DFT results

PET-OMat-S (machine-learned potential) run on ReMoO6 (P4212) finished: mean atomic volume = 13.8 Å^3/atom
LAK run on Hf2TiCN2 (I4mm) finished: electronic DOS in a window of about ±0.2 eV centered on the Fermi energy = 0.295 states/eV per atom
r2SCAN meta-GGA run on ordered WS1.75Se0.25 (P3m1), -3% uniaxial strain along [11-20], other dimensions held finished: reciprocal of the direction-averaged inverse hole effective mass = 0.936 mₑ
PET-OMat-S (machine-learned potential) run on ordered HgCaAs0.5Sb0.5 (P4mm) finished: bulk modulus B_0 = 29 GPa
GGA-PBE run on ZrNi6Ge3Si3 (P-6m2) finished: electronic DOS in a window of about ±0.4 eV centered on the Fermi energy = 0.581 states/eV per atom
r2SCAN meta-GGA run on LiMg2Ag (Fm-3m) finished: mean atomic volume = 18.2 Å^3/atom
GGA-PBEsol run on ordered Cd0.5Hg0.5Se (Pmn21) finished: density = 6.822 g cm⁻³, avg. NN distance r_NN = 2.645 Å, unit cell dimension a = 4.328 Å, b lattice parameter = 7.484 Å, unit-cell parameter c = 7.078 Å, average distance from the Se site to its 4 nearest neighbors = 2.650 Å
HSE06@PBE run on ordered Hf0.75Zr0.25O2 (Pmm2), +1.6% biaxial strain in the (100) plane finished: computed direct gap E_g,dir = 6.389 eV
MACE-MPA-0 (machine-learned potential) run on MgZn2O3 (Cm), +1% uniaxial strain along [010] finished: E_strained − E_unstrained = 0.453 meV atom⁻¹, longitudinal stress in uniaxial tension (+) or compression (−) = 1.171 GPa
PET-OMat-S (machine-learned potential) run on Zr (Fm-3m) finished: bulk modulus B_0 = 83 GPa; vs lab value: Zr (P63/mmc): bulk modulus 95.3 GPa (polycrystal, ultrasonic interferometry)
r2SCAN meta-GGA run on ordered SrHf0.5Ti0.5O3 (Amm2), -1.5% biaxial strain in the (001) plane finished: strain perpendicular to the (001) plane = 1.147 %
r2SCAN meta-GGA run on Na3NbO8 (I-42m) (remark: doubtful) finished: reciprocal of the direction-averaged inverse hole effective mass = 6.056 mₑ
GGA-PBE run on Ga7P6As (R3m), +2.25% shear strain between [0001] and [1-100] finished: reciprocal of the direction-averaged inverse hole effective mass = 0.215 mₑ, E_strained − E_unstrained = 1.511 meV atom⁻¹, stress in shear = 1.015 GPa
rev-vdW-DF2 run on AlB5As6 (Pm) finished: formation enthalpy = 0.04 eV/atom
GGA-PBEsol run on η-AuSn4 (Ccce) finished: mean atomic volume = 24.9 Å^3/atom; vs lab value: AuSn4 (Aea2): volume 24.84 Å³/atom (diffraction)
MACE-MPA-0 (machine-learned potential) run on Pd6SnGeSi (P-6) finished: mean atomic volume = 15.9 Å^3/atom
r2SCAN meta-GGA run on SrAl4 (I4/mmm) finished: mean atomic volume = 22.2 Å^3/atom
TPSS run on Fe2CoPt (Cmmm) finished: electronic DOS in a window of about ±0.2 eV centered on the Fermi energy = 0.886 states/eV per atom, mean Fermi velocity ⟨v_F⟩ = 3.121 10⁵ m/s, spin polarization near E_F = -58.85 %, maximum local spin moment = 2.677 Bohr magnetons
GGA-PBE run on NbSiC2 (R3m) finished: electronic DOS in a window of about ±0.2 eV centered on the Fermi energy = 0.472 states/eV per atom, mean Fermi velocity ⟨v_F⟩ = 3.311 10⁵ m/s
GW (G0W0 from PBE) run on alpha-rhombohedral B, -2.4% biaxial strain in the (10-10) plane, other dimensions held finished: computed energy band gap = 1.75 eV; vs lab value: unstrained B (β, R-3m): band gap 1.5 eV (300 K)
TPSS run on ordered Na0.5Li0.5TaO3 (Cmmm) (remark: doubtful) finished: reciprocal of the direction-averaged inverse hole effective mass = 1.702 mₑ
r2SCAN meta-GGA run on marcasite-type RuP2 (Pnnm) finished: bulk modulus B_0 = 201 GPa
r2SCAN meta-GGA run on InF3 (Pm-3m), -3.6% biaxial strain in the (001) plane finished: E_strained − E_unstrained = 45.11 meV atom⁻¹, mean in-plane normal stress in the tension-positive convention = -11.73 GPa
GGA-PBEsol run on IrAgCuAl9 (P4mm) finished: electronic DOS in a window of about ±0.4 eV centered on the Fermi energy = 0.344 states/eV per atom
GGA-PBE run on WZr7N8 (P-3m1) finished: electronic DOS in a window of about ±0.4 eV centered on the Fermi energy = 0.448 states/eV per atom
PET-OMAD-S (machine-learned potential) run on PbZnSeTe (R3m) finished: mean atomic volume = 25.2 Å^3/atom
GGA-PBE run on ordered Hf0.5Zr0.5GeO4 (I-4), +0.5% uniaxial strain along [110] finished: computed energy band gap = 3.88 eV
GGA-PBE run on tetragonal Ruddlesden–Popper La4Ni3O10 finished: electronic DOS in a window of about ±0.4 eV centered on the Fermi energy = 0.222 states/eV per atom
rSCAN run on B1 LiCl finished: computed energy band gap = 7.11 eV; vs lab value: band gap 9.4 eV (rock salt, mostly low-temperature values)
GGA-PBE run on Ag3Cl2Br (Immm) finished: mean atomic volume = 23.0 Å^3/atom
GGA-PBE run on PtNiGeSi (Pm), +2% biaxial strain in the (100) plane finished: mean atomic volume = 15.0 Å^3/atom
GGA-PBE run on ordered In0.4Ga0.6Sb (C2) (remark: without LO-TO splitting) finished: highest Γ-point phonon frequency = 199 cm⁻¹